DFT results

At the HSEsol level, Bi3GeS6 (R-3, rhombohedral) shows a calculated Eg (direct) of 0.83 eV and a ρ_calc of 5.88 g/cm³.
Experiment gives Cu2HgSnS4 (I-42m) a band gap of 0.9 eV (powder, diffuse reflectance) and a density of 5.66 g/cm³ (tetragonal, X-ray density). According to r²SCANh, stannite Cu2HgSnS4 has a calculated Eg (direct) of 0.59 eV, a ρ_calc of 5.61 g/cm³ and an energy relative to competing phases of -13 meV per atom.
According to DFT-HSE06, Sr2Sc2O5 (Ima2, orthorhombic) has a calculated Eg (direct) of 4.73 eV.
Measurements on MgGeO3 (Pbca) find an optical gap of 5.68 eV (polycrystal, 295 K, diffuse reflectance). According to r²SCAN+U, magnesium metagermanate ilmenite has a calculated Eg (direct) of 5.00 eV and a calculated Eg^SOC of 4.86 eV.
Experimentally, GdScS3 (Pnma) has a band gap of 2.1 eV (optical band gap). According to DFT-HSE06, GdScS3 (Pnma) has a calculated Eg (direct) of 2.90 eV and a calculated Eg^SOC of 2.77 eV.
At the DFT-HSE06 level, Ca3ZnMnO6 (R-3c) shows a calculated Eg (direct) of 4.36 eV.
In experiments on PbWO4 (P21/c), the optical gap is 3.75 eV (6 K, exciton band from reflectance with Kramers-Kronig analysis). At the DFT-HSE06 level, raspite-type lead tungstate shows a calculated Eg (direct) of 3.95 eV and a calculated Eg^SOC of 3.75 eV.
At the DFT-HSE06 level, AgAl3As2Te2 (P-4m2, tetragonal) shows a calculated Eg (direct) of 1.66 eV and a calculated Eg^SOC of 1.50 eV.